Simulation summary

Compound	Space group	measured	Theory	Calculated band gap [eV]
tetragonal GaO4Ta	I41/amd, No. 141	GaO4Ta (P2/c): band gap = 4.61 eV (powder, diffuse reflectance)	PBEsol	3.74